r²SCAN gives Bi2O2(SO4) [C2/c] a density of 7.68 g/cc, an energy above the lowest-energy combination of other phases of -44 meV per atom and an E_coh per atom of 4.21 eV/atom. r²SCAN predicts that kagome FeSn [P6/mmm] has a total magnetic moment per atom of 1.20 μ_B/atom. r²SCAN predicts that the (1-10) surface of Na2Mn3O7 [P-1] has a specific surface energy of 0.65 J/m^2. As measured, Na3YCl6 (P21/c) has a volume of 25.23 Å³/atom (293 K, diffraction). the RPA on the volume (on r²SCAN's orbitals) gives cryolite-type sodium yttrium chloride a RPA equilibrium volume of 24.24 A^3/atom.